Computed values

Q: What does GGA-PBEsol give for BaCa2PAs [P4mm]?
A: The atomic volume is 35 Å^3/atom.

Task: estimate the PBE0 result for CsGeSbI6 [P312].
Answer: atomic volume 51 Å^3/atom

Task: estimate the vdW-DF-cx result for YScSi [P4/nmm].
Answer: atomic volume 22 Å^3/atom

Task: estimate the revPBE0 result for orthorhombic Cd3SeSTe [C222_1].
Answer: atomic volume 30 Å^3/atom

Task: estimate the PET-MAD-S 1.6 (machine-learned potential) result for cristobalite-type AlPO4 [I-4] (+0.75% uniaxial strain along [100]).
Answer: atomic volume 16 Å^3/atom
Experimentally, unstrained AlPO4 (P3121) has a volume of 12.89 Å³/atom (diffraction).

Q: What does r²SCAN give for monoclinic Mg2HfIn [C2/m]?
A: The atomic volume is 21 Å^3/atom.

Q: What does WC give for tetragonal BeZnTe2 [P-4m2] ([001] axis strained uniaxially by +0.75%)?
A: The atomic volume is 25 Å^3/atom.

Q: What does GGA-PBEsol give for trigonal Rh3MgIn2 [P-3m1]?
A: The atomic volume is 16 Å^3/atom.

Task: estimate the GGA-PBEsol result for orthorhombic WRuAg2 [Cmcm].
Answer: atomic volume 15 Å^3/atom

Q: What does r²SCAN give for rhombohedral Sn4HgSeTe4 [R3m]?
A: The atomic volume is 31 Å^3/atom.

Q: What does HSE12s give for monoclinic SrCa3Ge4 [Cm] ([100] axis strained uniaxially by +2%)?
A: The atomic volume is 26 Å^3/atom.

Q: What does PET-OMat-S+D3(BJ) (machine-learned potential) give for orthorhombic VNO2F6 [Cmmm] (3 GPa)?
A: The atomic volume is 12 Å^3/atom.

Task: estimate the HISS result for NdCuSi [P63/mmc].
Answer: atomic volume 20 Å^3/atom
Experiment gives NdCuSi (P63/mmc) a volume of 20.01 Å³/atom (diffraction).

Q: What does GGA-PBEsol give for monoclinic Ge2BiAsSe5 [Cm]?
A: The atomic volume is 25 Å^3/atom.

Task: estimate the HSE result for tetragonal CaNb2Pt2 [I4/mmm].
Answer: atomic volume 21 Å^3/atom

Q: What does HSE give for AgCdHgGaTe4 [I-4]?
A: The atomic volume is 33 Å^3/atom.